First-principles data

Sr3Hf2S7 (I4/mmm) by DFT-HSE06 => calculated bandgap 1.27 eV
Ir7Cd (Fm-3m, No. 225) by DFT-HSE06 => calculated bandgap 0.00 eV
TlYbBr3 (Pm-3m, No. 221), lattice fixed to that of CsYbBr3 by DD-PBE0 (remark: 4f levels left out) => calculated bandgap 5.25 eV
CdIn4Sb4Se (R3m, No. 160) by DFT-HSE06 => calculated bandgap 0.31 eV
alpha-tetrathiafulvalene (C6H4S4) (P2_1/c, No. 14), +1.5% biaxial strain in (001), no Poisson relaxation by HSE06+D3(BJ) => calculated bandgap 2.27 eV
Y3MoO6 (R-3), +3% biaxial strain in the (10-10) plane, other dimensions held by DFT-HSE06 (remark: doubtful: a missing or small moment may come from starting with too little spin, or none) => calculated bandgap 1.22 eV
CoNi2Zn (P4mm, No. 99) by PBEsol+DMFT => calculated bandgap 0.00 eV
N-Nb2O5 (C2/m), +3% biaxial strain in the (100) plane by HISS => calculated bandgap 3.47 eV; vs measured: unstrained Nb2O5 (orthorhombic, Pbam): band gap 3.5 eV
Cd2Zn2SeTe3 (Fmm2, No. 42), Fmm2 atomic arrangement by DFT-PBEsol => calculated bandgap 0.71 eV
SrRuAl2 (Cmcm, No. 63) by DFT-HSE06 => calculated bandgap 0.00 eV
anticotunnite Li2O, uniaxially strained by -0.75% along [001] by DFT-r2SCAN => calculated bandgap 6.83 eV; vs measured: unstrained Li2O (Fm-3m): band gap 8.0 eV
RbKCuAs (P2_1/m, No. 11) by DFT-PBEsol => calculated bandgap 1.09 eV